Computed values

Heusler MnCo2Sn was studied in TM, where its total magnetic moment per atom equals 1.25 μ_B/atom. Experiment gives it a saturation moment per atom of 1.27 μB (saturation magnetisation). Within PBEsol+SOC, the barium iridium oxide Ba2IrO4 (P2/m) is found to have a total magnetic moment per atom of 0.06 μ_B/atom. Within LDA (VWN), PdNi2Zn intermetallic (P4/mmm) (on the lattice of PdNi2Al) is found to have a total magnetic moment per atom of 0.24 μ_B/atom. VOF2 (C2/c) was studied in HSE06, where its total magnetic moment per atom equals 0.25 μ_B/atom. Within r2SCAN, HfFe5 (F-43m) (-2% biaxial strain in the (001) plane) is found to have a total magnetic moment per atom of 1.94 μ_B/atom. Ti2VSn intermetallic (P42/mmc) was studied in TM, where its total magnetic moment per atom equals 0.01 μ_B/atom. Within HSE06, the gadolinium silver selenide GdAgSe2 (I41md) (at 3 GPa) is found to have a total magnetic moment per atom of 1.75 μ_B/atom. Within HSE06, the nickel cobalt gallium oxide Ni2CoGaO6 (R3) (+3% biaxial strain in the (0001) plane) is found to have a total magnetic moment per atom of 0.20 μ_B/atom. Within PBEsol, Ba2SrRuSe6 (I4/m) is found to have a total magnetic moment per atom of 0.08 μ_B/atom. Within r2SCAN, WCo4Rh4 intermetallic (Cm) (+2% biaxial strain in the (100) plane, other dimensions held) is found to have a total magnetic moment per atom of 0.96 μ_B/atom. WIr2Co (Amm2) was studied in LDA, where its total magnetic moment per atom equals 0.07 μ_B/atom. Within LDA, USbBi (P4/nmm) (+1.2% biaxial strain in the (001) plane) is found to have a total magnetic moment per atom of 0.00 μ_B/atom. CoPt3 (Pm-3m) (+0.5% uniaxial strain along [001]) was studied in WC, where its total magnetic moment per atom equals 0.69 μ_B/atom. Experimentally, unstrained Co0.25Pt0.75 (Pm-3m) has a saturation moment per atom of 0.7 μB. the scandium manganese lead silicide Sc4Mn4PbSi3 (I4mm) (spins alternating (110) planes) was studied in optB88-vdW, where its total magnetic moment per atom equals 0.00 μ_B/atom. Within LDA, Fe2CoB2 (Immm) (at 15 GPa) is found to have a total magnetic moment per atom of 0.62 μ_B/atom. FeCo2Ni intermetallic (I-4m2) (-1.6% biaxial strain in the (001) plane) was studied in HISS (remark: doubtful: the run may have ended in a false, metastable or unconverged electronic or spin state), where its total magnetic moment per atom equals 1.76 μ_B/atom. Within HSEsol, CrCoPt6 (P4mm) (+2% biaxial strain in the (001) plane, other dimensions held) is found to have a total magnetic moment per atom of 0.00 μ_B/atom. Within PBEsol, the europium nickel tin germanide EuNiSnGe2 (I4mm) (on the lattice of CaNiSnGe2) is found to have a total magnetic moment per atom of 1.36 μ_B/atom. Within HSE06, Co4Pt3Mn2 intermetallic (C2/m) (-2.4% biaxial strain in the (001) plane) is found to have a total magnetic moment per atom of 1.86 μ_B/atom. Within PBEsol, Cs2FeBrF6 (I4/mmm) is found to have a total magnetic moment per atom of 0.50 μ_B/atom. Within r2SCAN, NiSeO4 (Cmcm) (remark: not the ground state) is found to have a total magnetic moment per atom of 0.33 μ_B/atom. Within optB88-vdW, the manganese gallium germanide MnGaGe (P4/nmm) is found to have a total magnetic moment per atom of 0.56 μ_B/atom. When MnGaGe (P4/nmm) is measured, the saturation moment per atom is 0.553 μB (Cu2Sb type). Within GAM, MnFe4Co4Ni intermetallic (P4mm) (+1.5% uniaxial strain along [110]) is found to have a total magnetic moment per atom of 2.12 μ_B/atom. Within r2SCAN, the vanadium niobium oxide V2Nb2O7 (C2/m) is found to have a total magnetic moment per atom of 0.55 μ_B/atom.